β-NaSn
functional: Boltzmann equation in r2SCAN
relative coherence contribution to the lattice thermal conductivity at 300 K (BTE, r2SCAN): 46.08 %
ratio of largest to smallest principal lattice thermal conductivity at 300 K from the phonon Boltzmann equation at the r²SCAN level: 1.25
minimum principal component of κ_ph(300 K) from the BTE at the r²SCAN level: 0.35 W m-1 K-1
r2SCAN Boltzmann-equation mean phonon linewidth relative to frequency at 300 K: 7.17 %
r2SCAN BTE lattice thermal conductivity at 300 K, averaged over x, y and z: 0.40 W m-1 K-1

ZnGa2SnP4 (I-42m, No. 121)
functional: Boltzmann equation in r2SCAN
relative coherence contribution to the lattice thermal conductivity at 300 K (BTE, r2SCAN): 0.30 %
ratio of largest to smallest principal lattice thermal conductivity at 300 K from the phonon Boltzmann equation at the r²SCAN level: 1.06
minimum principal component of κ_ph(300 K) from the BTE at the r²SCAN level: 48.95 W m-1 K-1
r2SCAN Boltzmann-equation mean phonon linewidth relative to frequency at 300 K: 0.42 %
r2SCAN BTE lattice thermal conductivity at 300 K, averaged over x, y and z: 50.75 W m-1 K-1
r2SCAN orientationally averaged lattice thermal conductivity κ_lat for 20 nm grains at 300 K: 4.76 W m-1 K-1

CaBi4O9 (P2/c, No. 13)
functional: Boltzmann equation in r2SCAN
relative coherence contribution to the lattice thermal conductivity at 300 K (BTE, r2SCAN): 29.33 %
ratio of largest to smallest principal lattice thermal conductivity at 300 K from the phonon Boltzmann equation at the r²SCAN level: 1.34
minimum principal component of κ_ph(300 K) from the BTE at the r²SCAN level: 1.37 W m-1 K-1
r2SCAN Boltzmann-equation mean phonon linewidth relative to frequency at 300 K: 4.31 %
r2SCAN BTE lattice thermal conductivity at 300 K, averaged over x, y and z: 1.54 W m-1 K-1

CuHgInTe3 (Cm, No. 8)
functional: Boltzmann equation in r2SCAN
relative coherence contribution to the lattice thermal conductivity at 300 K (BTE, r2SCAN): 3.83 %
r2SCAN Boltzmann-equation mean phonon linewidth relative to frequency at 300 K: 3.41 %

Zn2Sn2AsP3 (C2)
functional: Boltzmann equation in r2SCAN
relative coherence contribution to the lattice thermal conductivity at 300 K (BTE, r2SCAN): 0.27 %
ratio of largest to smallest principal lattice thermal conductivity at 300 K from the phonon Boltzmann equation at the r²SCAN level: 1.11
minimum principal component of κ_ph(300 K) from the BTE at the r²SCAN level: 24.42 W m-1 K-1
r2SCAN Boltzmann-equation mean phonon linewidth relative to frequency at 300 K: 0.62 %
directionally averaged lattice contribution to the thermal conductivity at 300 K (DFT, r2SCAN): 25.6 W m-1 K-1
expt.: ZnSnP1.5As0.5 (alloy, I-42d): thermal conductivity = 2.2 W/(m K) (300 K, flash thermal diffusivity)

CuGeF6 (P-1, No. 2)
functional: Boltzmann equation in r2SCAN
relative coherence contribution to the lattice thermal conductivity at 300 K (BTE, r2SCAN): 6.65 %
r2SCAN Boltzmann-equation mean phonon linewidth relative to frequency at 300 K: 2.78 %

BaTe4O9 (C2/c, No. 15)
functional: Boltzmann equation in r2SCAN
relative coherence contribution to the lattice thermal conductivity at 300 K (BTE, r2SCAN): 43.47 %
r2SCAN Boltzmann-equation mean phonon linewidth relative to frequency at 300 K: 3.92 %

ordered Cd0.5Zn0.5Te0.25Se0.75 (C2, No. 5)
functional: Boltzmann equation in r2SCAN+rVV10
relative coherence contribution to the lattice thermal conductivity at 300 K (BTE, r2SCAN): 2.13 %
ratio of largest to smallest principal lattice thermal conductivity at 300 K from the phonon Boltzmann equation at the r²SCAN level: 1.07
minimum principal component of κ_ph(300 K) from the BTE at the r²SCAN level: 4.64 W m-1 K-1
r2SCAN Boltzmann-equation mean phonon linewidth relative to frequency at 300 K: 1.85 %
r2SCAN BTE lattice thermal conductivity at 300 K, averaged over x, y and z: 4.78 W m-1 K-1

SrSiN2 (P21/c)
functional: Boltzmann equation in r2SCAN
relative coherence contribution to the lattice thermal conductivity at 300 K (BTE, r2SCAN): 8.63 %
ratio of largest to smallest principal lattice thermal conductivity at 300 K from the phonon Boltzmann equation at the r²SCAN level: 1.81
minimum principal component of κ_ph(300 K) from the BTE at the r²SCAN level: 3.01 W m-1 K-1
r2SCAN average phonon linewidth-to-frequency ratio at 300 K: 1.9 %
r2SCAN BTE lattice thermal conductivity at 300 K, averaged over x, y and z: 4.28 W m-1 K-1

Hf3SnO8 (P2, No. 3)
functional: Boltzmann equation in r2SCAN
relative coherence contribution to the lattice thermal conductivity at 300 K (BTE, r2SCAN): 2.68 %
ratio of largest to smallest principal lattice thermal conductivity at 300 K from the phonon Boltzmann equation at the r²SCAN level: 1.55
minimum principal component of κ_ph(300 K) from the BTE at the r²SCAN level: 8.49 W m-1 K-1
r2SCAN Boltzmann-equation mean phonon linewidth relative to frequency at 300 K: 1.28 %
r2SCAN BTE lattice thermal conductivity at 300 K, averaged over x, y and z: 11.41 W m-1 K-1
r2SCAN orientationally averaged lattice thermal conductivity κ_lat for 20 nm grains at 300 K: 4.23 W m-1 K-1

BaGeS3 (P21/c)
functional: Boltzmann equation in r2SCAN
relative coherence contribution to the lattice thermal conductivity at 300 K (BTE, r2SCAN): 21.52 %
κ_L,max/κ_L,min (r2SCAN, 300 K): 2.22
r2SCAN phonon thermal conductivity κ_ph in the direction of poorest heat conduction at 300 K: 0.51 W m-1 K-1
r2SCAN average phonon linewidth-to-frequency ratio at 300 K: 3.7 %
r2SCAN BTE lattice thermal conductivity at 300 K, averaged over x, y and z: 0.80 W m-1 K-1

ordered In0.5Al0.5N (Pna2_1, No. 33)
functional: Boltzmann equation in r2SCAN
relative coherence contribution to the lattice thermal conductivity at 300 K (BTE, r2SCAN): 0.00 %
ratio of largest to smallest principal lattice thermal conductivity at 300 K from the phonon Boltzmann equation at the r²SCAN level: 1.08
minimum principal component of κ_ph(300 K) from the BTE at the r²SCAN level: 49.84 W m-1 K-1
r2SCAN average phonon linewidth-to-frequency ratio at 300 K: 0.4 %
r2SCAN BTE lattice thermal conductivity at 300 K, averaged over x, y and z: 52.14 W m-1 K-1